DFT results

ordered Zr0.5Ti0.5N in Cmmm, under biaxial strain of +1% in the (010) plane by PET-MAD-S 1.6 (machine-learned potential) => atomic volume 11.0 Å3/atom
ordered Ga0.75Al0.25N in Pm, +4.5% [010]/[001] shear strain by GW (G₀W₀@PBE) => computed direct band gap 3.604 eV; vs experiment: Ga0.75Al0.25N (alloy, P63mc): band gap 3.95 eV (film, 106 nm, 300 K, spectroscopic ellipsometry)
ordered PbS0.5Se0.5 in R-3m, +4.5% [1-100]/[0001] shear strain by PBE => average nearest-neighbor distance 2.971 Å, minimum first-shell coordination distance d_min of Se 3.033 Å, longest center-to-vertex distance in the Se coordination polyhedron 3.126 Å
PdNi2 in P6_3/mmc by PET-OMat-S (machine-learned potential) => lowest optical-branch frequency at the BZ center (negative for an imaginary mode) -63.12 cm^-1
Sr2HgB2O6 in R-3m by MACE-MPA-0 (machine-learned potential) => arithmetic mean of the Voigt and Reuss shear moduli 20.50 GPa, aggregate Young's modulus Y (VRH) 57.14 GPa, c11 168.3 GPa, c12 85.48 GPa, c13 50.76 GPa, c33 119.0 GPa
α-MnTe in P63/mmc, +2.4% biaxial strain in the (0001) plane, other dimensions held by WC => total magnetic moment per atom 0.00 μB/atom
Hf2VRh in P4/mmm by WC => computed energy band gap 0.00 eV
SbS2 in C2/c by PET-OMat-S+D3(BJ) (machine-learned potential) => atomic volume 22.7 Å3/atom
ordered Ge0.25Si0.75 in R3 by PBEsol => a 6.690 Å, cell length c 19.15 Å, crystallographic density Dx 3.159 g/cc, average nearest-neighbor distance 2.360 Å
LiSbS2 in C2/c by PBEsol => energy difference ΔE with respect to the P3m1 phase -131.2 meV atom⁻¹
Li2TaNbO6 in Amm2 by rSCAN => computed energy band gap 3.88 eV
ditungsten boride in I4/mcm by revTPSS (remark: doubtful: it includes the strain energy of another functional's geometry) => ΔHf -0.32 eV per atom; vs experiment: formation enthalpy -87 kJ/mol (single crystal)
CsCl-type AgZn, uniaxially strained by +2% along [111] by r2SCAN => atomic volume 15.7 Å3/atom; vs experiment: unstrained AgZn (Pm-3m): volume 15.72 Å³/atom (diffraction)
AgAl in Pm, +3% biaxial strain in the (001) plane, other dimensions held by EAM (force field) => strain energy Es 17.28 meV atom⁻¹, mean in-plane stress σ∥ (positive = tensile) 4.780 GPa
CoPt2NiSi4 in Pm by PBE => ΔHf -0.62 eV per atom
Sn2CO2, ultrathin sheet, biaxially strained in plane by +6% by WC (remark: without LO-TO splitting) => highest optical phonon frequency at Γ 630 cm^-1
AgCuO in Cmme, uniaxial ε_[001] = +2%, ε⊥ = 0 by PBEsol => lowest optical-branch frequency at the BZ center (negative for an imaginary mode) 33.56 cm^-1
Ge3SiC2 in P3m1 by rVV10 => ΔHf 0.38 eV per atom
SnSi3 in P3m1 by PBEsol => lowest optical-branch frequency at the BZ center (negative for an imaginary mode) 63.70 cm^-1
ordered Hf0.5Ti0.5N in P-6m2, uniaxially strained by +2% along [1-100] by PBEsol => mean transverse normal strain -0.390 %
tungsten phosphide in I4_1md by PBEsol => computed energy band gap 0.00 eV; vs experiment: WP (B31, Pnma): band gap 0 eV (a metal, no gap)
MgBe2As2 in P-3m1 by r2SCAN+D4 => computed direct band gap 2.921 eV
FeMg2TaO6 in Fm-3m by MACE-MPA-0 (machine-learned potential) => lowest optical-branch frequency at the BZ center (negative for an imaginary mode) -306.5 cm^-1
CdMnSe2 in R-3m, (0001) biaxial strain, ε∥ = +2.4%, ε⊥ = 0 by PBEsol => mean density of states in a window of roughly ±0.4 eV centred on EF 0.158 states/eV per atom, largest local spin magnetic moment μ_spin 4.239 μB, strain energy Es 10.77 meV atom⁻¹, mean in-plane stress σ∥ (positive = tensile) 3.462 GPa
ZrHf3Si2Ge2 in Pm by PBE (remark: doubtful: it includes the strain energy of another functional's geometry) => ΔHf -0.74 eV per atom
MnBO3 in R-3 by LDA (remark: doubtful: it includes the strain energy of another functional's geometry) => ΔHf -2.33 eV per atom
CsLiZnF4 in P4/mmm, at 6 GPa by r2SCAN => atomic volume 14.3 Å3/atom
LaPd5 in P6/mmm by LAK => mean density of states in a window of roughly ±0.2 eV centred on EF 0.818 states/eV per atom
TaTiRe2 in P2/m by r2SCAN => computed energy band gap 0.00 eV
GeTiO3 in R-3, -2% biaxial strain in the (0001) plane by rev-vdW-DF2 (remark: doubtful) => computed direct band gap 1.558 eV
CaCu5-type LaNi5 in P6/mmm by TPSS => computed energy band gap 0.00 eV; vs experiment: band gap 0 eV (a metal, no gap)
LaIn3 in Pm-3m by LDA => mean density of states in a window of roughly ±0.2 eV centred on EF 0.518 states/eV per atom